Computed values

Formula	Symmetry	System	Functional	Remark	Result	measured
wurtzite zinc sulphide	P63mc	-	PBEsol	-	energy of formation -0.83 eV/atom	ZnS (F-43m): formation enthalpy -205.98 kJ/mol, or -1.0674 eV/atom (298 K, more stable of two crystalline forms)
orthorhombic NbPSe	Immm	(100) slab, film thickness 5.1 Å	PBEsol	-	surface energy 1.43 J/m2	-
cubic LiCa4B3N6	Im-3m	-	r²SCAN	-	volume 12.7 Å³/atom	volume 12.86 Å³/atom (diffraction)
monoclinic ordered CuIn0.5Al0.5O2	C2/m	(010) slab, film thickness 6.1 Å	vdW-DF-C09	-	calculated smallest direct gap 0.536 eV	-
Zn4SeTe3	Amm2	neutral Te vacancy (site 2 of 2), 32-atom cell	PBEsol	-	calculated widest gap near the Fermi level 0.862 eV; calculated gap between filled and empty levels 0.862 eV	-
monoclinic WMo2S6	Cm	v_S (q = 0) (site 4 of 6), supercell size: 27 atoms, reference: pure elements	PBE	doubtful: it includes the strain energy of another functional's geometry	defect formation energy 2.46 eV	-
orthorhombic Cd2HgSTe2	Imm2	(010) slab, film thickness 6.7 Å	LDA	-	surface energy 0.36 J/m2	-
BeZnGe2As2P2	C2	-	LDA	-	energy of formation -0.18 eV/atom	-
zinc-blende SiGe	F-43m	In substituting for Si, 1 in 27	PBE	doubtful	net spin moment of the cell 0.141 μB; largest spin moment on one atom 0.006 μB	-
monoclinic TaAsP	C2/m	(100) slab, film thickness 15.9 Å	PBE	-	work function 4.82 eV	-
orthorhombic ordered Cd0.5Zn0.5S0.5Se0.5	Pmc21	v_Zn (q = 0), supercell size: 32 atoms, reference: pure elements	PBEsol	-	defect formation energy 3.53 eV	-
SnGeO2	P4/nmm	neutral Sn vacancy, 32-atom cell	rVV10	-	mean outward shift of the defect site's first shell of neighbours 0.186 Å; largest shift of a host atom 0.186 Å	-
trigonal ordered W0.5Mo0.5SeTe	P3m1	Sb_Te (site 3 of 4), site fraction 1/12	PET-OMat-S (machine-learned potential)	doubtful: it includes the strain energy of another functional's geometry	substitution energy 0.85 eV	-
CdAg	P-6m2	(11-20) surface, 6.0 Å film	MACE-MPA-0 (machine-learned potential)	-	surface energy 0.62 J/m2	-
WMoSi4	C2/m	-	PET-OMat-S (machine-learned potential)	-	volume 13.6 Å³/atom	-
B2AsN	P-4m2	-	PBEsol	-	volume 9.5 Å³/atom	-
orthorhombic NbPS	Immm	-	CHGNet 0.3.0 (machine-learned potential)	-	volume 16.5 Å³/atom	volume 16.08 Å³/atom (diffraction)
spinel ZIS	-	-	HSE06@PBE	-	calculated widest gap near the Fermi level 2.051 eV; calculated gap between filled and empty levels 2.051 eV	band gap 2.4 eV (spinel, 80 K, photoluminescence and resonant Raman)
ilmenite potassium metaantimonate	-	(11-20) slab, film thickness 8.1 Å	PBEsol	-	electron affinity 4.08 eV	-
ε-indium monoselenide	-	2D slab, thickness of 3 layers	vdW-DF2	-	ionization energy 5.62 eV	-
Ca2SbCl	P3m1	-	PET-MAD-S 1.6 (machine-learned potential)	-	bulk modulus 29 GPa	-
orthorhombic Mn2SeSO8	Amm2	-	r²SCAN	-	energy of formation -1.50 eV/atom	-
monoclinic ordered In0.25Al0.75As0.75Sb0.25	Cm	-	MACE-MPA-0 (machine-learned potential)	-	energy of formation -0.33 eV/atom	-
tetragonal ordered Hf0.5Ti0.5N	P4/mmm	(110) slab, film thickness 4.4 Å	LDA	-	work function 2.36 eV	-